With PBE, we obtain for a (100) slab of orthorhombic Cu3Sn (Pmmn) (slab thickness = 6.5 Å) a calculated band gap of 0.00 eV. In the lab, bulk Cu3Sn (Cmcm) shows a band gap of 0 eV (metallic, no gap).
With RPBE, we obtain for a (010) slab of monoclinic PdSeTe (C2/m) (slab thickness = 4.0 Å) a calculated band gap of 0.00 eV.
With LAK, we obtain for LiFe6Ge4 (R-3m) a calculated band gap of 0.00 eV.
With r2SCAN, we obtain for a (110) slab of griceite (FLi) (slab thickness = 4.3 Å) a calculated band gap of 6.53 eV. Measurements on bulk FLi (Fm-3m) find a band gap of 14.2 eV (single crystal, direct).